DFT results

| compound | space group | functional | remark | atomic volume [Å³ per atom] | lab value |
|---|---|---|---|---|---|
| hexagonal Sc-Ni-Sn compound ScNiSn | P$\bar{6}$2m | GGA-PBEsol | - | 17.2 | ScNiSn (Pnma): volume = 18.03 Å³/atom (diffraction) |
| Nb4Co3PtGe4 | Pm | SevenNet-l3i5 (machine-learned potential) | - | 14.8 | - |
| monoclinic lanthanum oxide LaO$_{2}$ | C2/m | PET-OMAD-S+D3(BJ) (machine-learned potential) | doubtful: it relaxed to a cell whose proportions differ from the given one's by over 8% | 15.9 | - |
| La3Mn4Sn4 | Immm | GGA-PBEsol | not the ground state | 23.0 | - |
| monoclinic LuSbI$_{6}$ | C2 | HSE06+D3 | - | 43.9 | - |
| Hg2Zn2STe3 | P1 | GGA-PBEsol | - | 28.8 | - |
| orthorhombic Mn-Pd-Ni compound Mn$_{4}$Pd$_{3}$Ni | Fmmm | GGA-PBEsol | - | 13.8 | - |
| cubic Co-Mn-Al-Ga compound Co$_{8}$MnAl$_{3}$Ga$_{4}$ | Pm$\bar{3}$m | GGA-PBEsol | - | 11.3 | - |
| tetragonal cesium rubidium palladium hydride CsRbPdH$_{4}$ | P$\bar{4}$n2 | GGA-PBEsol | - | 21.9 | - |
| monoclinic Al$_{2}$In$_{3}$BAs$_{6}$ | Cm | GGA-PBEsol | - | 23.7 | - |
| monoclinic ordered Mo$_{2}$As$_{2.5}$P$_{0.5}$ | Cm | r²SCAN | - | 17.0 | - |
| 4H-lead iodide | - | PET-OMAD-S+D3(BJ) (machine-learned potential) | - | 37.8 | volume = 41.84 Å³/atom (diffraction) |
| tetragonal ordered In$_{0.25}$Ga$_{0.75}$P$_{0.5}$Sb$_{0.5}$ | P$\bar{4}$m2 | GGA-PBEsol | - | 25.5 | - |
| triclinic zirconium niobium vanadium nitride Zr$_{2}$NbVN$_{4}$ | P1 | r²SCAN | - | 11.1 | - |
| HfTiNiSi2 | Pmc21 | r²SCAN | - | 14.6 | - |
| hexagonal titanium cadmium phosphide Ti$_{6}$Cd$_{2}$P | P$\bar{6}$2m | GGA-PBEsol | - | 16.8 | - |
| Sr2TeSeV4O16 | C2/m | r2SCAN+rVV10 | - | 14.7 | - |
| hexagonal Ta-Zr-Ga-Bi compound Ta$_{3}$Zr$_{3}$GaBi$_{2}$ | P$\bar{6}$2m | AM05 | doubtful: the cell's symmetry or starting geometry may have kept it from a lower structure | 20.4 | - |
| monoclinic zinc bismuth oxide ZnBi$_{2}$O$_{4}$ | C2/m | GGA-PBEsol | - | 14.8 | - |
| tetragonal Y-Ru-In compound Y$_{3}$Ru$_{2}$In | P4/mmm | r²SCAN | - | 21.9 | - |
| rhombohedral ordered Cd$_{0.5}$Zn$_{0.5}$Se$_{0.75}$Te$_{0.25}$ | R3m | SevenNet-0 (machine-learned potential) | - | 28.2 | - |
| tetragonal In-Sc-Pd compound In$_{2}$ScPd$_{3}$ | P4/mmm | MACE-MPA-0 (machine-learned potential) | - | 18.0 | - |
| La2Cu4GeP3 | P-4m2 | HSE | - | 17.1 | - |
| monoclinic Co-Ga-Sn compound Co$_{3}$Ga$_{2}$Sn$_{2}$ | C2/m | r²SCAN | - | 14.9 | - |